DFT results

Ir₂AuZn₃ (P4/mmm) | DFT (PBEsol) | E_f: -0.17 eV atom⁻¹
CsFeMo₂O₈ (P3̄m1), neutral V_{O} (3-fold site), simulation box of 36 atoms | HISS (remark: not the ground state) | calculated energy gap between occupied and unoccupied states: 1.347 eV | net μ_spin per cell: 13 μ_B | highest spin magnetic moment among all atomic sites: 4.241 μ_B
Ag₂In (P6̄m2), neutral V_{Ag} (site 3 of 4), in the silver-rich limit, using a cell of 48 atoms | DFT (r2SCAN) | E_f: 0.98 eV
Sn3Ge4Te7 (Cm), Pb substituting for Sn (site 3 of 3), 1 in 12 | DFT (PBEsol) (remark: doubtful: the cells may differ in a second way, such as a distortion that only some of them made, so their differences needn't come from the stated change) | lattice parameter along the a axis: 7.504 angstrom | length of lattice vector b: 4.275 angstrom | lattice parameter c: 24.79 angstrom | change in cell volume per atom: -0.135 %
Nb₂Ni₃Al (P6₃/mmc) | DFT (r2SCAN) | E_f: -0.35 eV atom⁻¹
Sc2CoAs (Amm2), (110) surface, 7.8 Å film | PBEsol+DMFT | calculated VBM–CBM gap: 0.00 eV
CaMg3Hg4As4 (P1) | DFT (PBEsol) (remark: doubtful: the cell and its end members may not have kept one structure) | E_mix (ref. CaHgAs and MgHgAs, both C2/m): 44.87 meV atom⁻¹
Pt2InS3 (P-3m1) | DFT (r2SCAN) | E_f: -0.54 eV atom⁻¹
Zr6MnIn2 (P-62m), neutral In vacancy, 27-atom cell, from the pure elements | DFT (PBEsol) | E_f: 2.78 eV
BaCuSi2O6 (I4/mmm), neutral Cu-on-Si antisite, 40-atom cell, from the pure elements | hybrid DFT (HSE06) (remark: doubtful: it includes the strain energy of another functional's geometry) | E_f: 9.94 eV
Ca3N2 (P-3m1) | DFT (r2SCAN) | E_f: -0.87 eV atom⁻¹ [experiment: Ca3N2 (Ia-3): formation enthalpy -436.4 kJ/mol (298 K)]
PtCu₅Zn₆(001) surface (Immm), thickness t = 17.2 Å | DFT (r2SCAN) | near-Fermi-level density of states (DOS, window half-width ≈ 0.2 eV): 0.292 states/eV per atom
TiNb₅Mo₆ (Immm) | hybrid DFT (HSE06) | near-Fermi-level density of states (DOS, window half-width ≈ 0.4 eV): 0.754 states/eV per atom
CsBrF6 (R-3) | DFT (r2SCAN) | volume: 17.6 Å³ per atom [experiment: volume 17.48 Å³/atom (diffraction)]
Se36S17I (C2) | r²SCAN+D3(BJ) | highest spin magnetic moment among all atomic sites: 0.187 μ_B
Zr₆N₂O (Pnnm), neutral V_{N}, pure-element reservoirs, 36-atom supercell | SevenNet-0 (machine-learned potential) | E_f: 3.24 eV
NbW₂Mo(110) surface (Fm3̄m), thickness t = 11.2 Å | DFT (r2SCAN) | surface energy σ: 3.17 J/m2
CdHg₂STe₂(100) surface (Imm2), thickness t = 11.2 Å | hybrid DFT (HSE06) | electron affinity (EA): 4.36 eV
langasite-type Ba₃Fe₃Si₂TaO₁₄, neutral Ta_{Fe}, pure-element reservoirs, 46-atom supercell | DFT (PBEsol) (remark: not the ground state) | E_f: -4.84 eV
SrTcO3 (Imma) | DFT (r2SCAN) | lattice parameter along the a axis: 5.554 angstrom | length of lattice vector b: 7.856 angstrom | lattice parameter c: 5.577 angstrom
Zr₃RuFe₂(101) surface (P4/mmm), thickness t = 9.0 Å | DFT (PBEsol) (remark: doubtful) | spin polarization near E_F: 6.34 %
MgHgSe₂ (P1), neutral V_{Hg} (site 1 of 2), simulation box of 32 atoms | hybrid DFT (HSE06) | calculated maximum bandgap in the neighbourhood of the Fermi energy: 1.617 eV | calculated energy gap between occupied and unoccupied states: 1.617 eV
CoCu(101̄1) surface (R3̄m), thickness t = 8.5 Å | DFT (r2SCAN) | workfunction: 4.76 eV
AuAg₄In(112̄0) surface (P3m1), thickness t = 4.4 Å | hybrid DFT (HSE06) (remark: doubtful: it includes the strain energy of another functional's geometry) | surface energy σ: 0.77 J/m2